Calculations on Sr2Cu3O5 [#65] (+1% (010) biaxial strain) with DFT-HSE06 yield a near-Fermi-level density of states (DOS, window half-width ≈ 0.2 eV) of 0.255 states/eV per atom, an energy relative to the unstrained structure of 1.113 meV/atom and an avg. in-plane stress (+ = tension) of 1.377 GPa.
Calculations on ordered Cd0.75Hg0.25S [#38] (+1.5% (010) biaxial strain) with PET-OMAD-S (machine-learned potential) yield an energy relative to the unstrained structure of 2.825 meV/atom and an avg. in-plane stress (+ = tension) of 1.159 GPa.
Calculations on Al5Zn [#51] with HSE12s yield a calculated electronic band gap of 0.00 eV.
With DFT-PBEsol, we obtain for Mg2ZrPbO6 [#146] (ε_biax = +3% in the (0001) plane, all other strains zero) a calculated minimum direct band gap of 2.060 eV.
With DFT-r2SCAN, we obtain for B2 VRu (+2.4% uniaxial strain parallel to [111]) a cell length a of 2.995 Å, a ρ_calc of 9.399 g/cm3, a mean nearest-neighbour distance of 2.576 Å, a shortest Ru–X distance (X in the first shell) of 2.576 Å, a distance from Ru to its farthest first-shell neighbor of 2.648 Å and an average transverse strain of -0.760 %. Experiment gives unstrained VRu (Pm-3m) a = 2.99 Å (diffraction).
With DFT-HSE06, we obtain for Rh4NiAl5 [#123] an E_form of -1.22 eV atom⁻¹.
With DFT-PBEsol, we obtain for Ti4Ag3AuGa8 [#139] an E_form of -0.36 eV atom⁻¹.
Calculations on Na4Y2ScInS8 [#12] (+3% (100) biaxial strain) with DFT-r2SCAN yield a calculated electronic band gap of 1.61 eV.
With PBEsol+DMFT, we obtain for IrRhZnGa [F-43m] a maximum PM-phase persistent d-shell moment of 0.026 Bohr magnetons, a max. d-shell μ_inst of 1.126 Bohr magnetons and a quasiparticle mass enhancement of 1.050.
With SevenNet-l3i5 (machine-learned potential), we obtain for KCdCrBr6 [#149] an average volume per atom of 34.6 Å^3/atom.
With DFT-PBEsol, we obtain for BaIrIn2 [#63] (at p = 1 GPa) a near-Fermi-level density of states (DOS, window half-width ≈ 0.2 eV) of 0.452 states/eV per atom.
Calculations on YAgSe2 [#12] with DFT (LDA) yield a calculated electronic band gap of 1.56 eV.
Calculations on InNbP2O8 [C2/m] with r2SCANh yield a calculated electronic band gap of 3.08 eV.
Calculations on ordered InGaSn0.5Ge0.5Se3 [#38] (+0.75% (001) biaxial strain) with MGGAC yield a near-Fermi-level density of states (DOS, window half-width ≈ 0.4 eV) of 0.340 states/eV per atom.
With r2SCAN+D3(BJ), we obtain for CTe2 [#64] (at p = 1.5 GPa) an average volume per atom of 29.6 Å^3/atom.
With DFT-PBEsol, we obtain for CrGeAl2 [#139] (shear strain of +3.6% between the [100] and [001] directions) a calculated electronic band gap of 0.00 eV.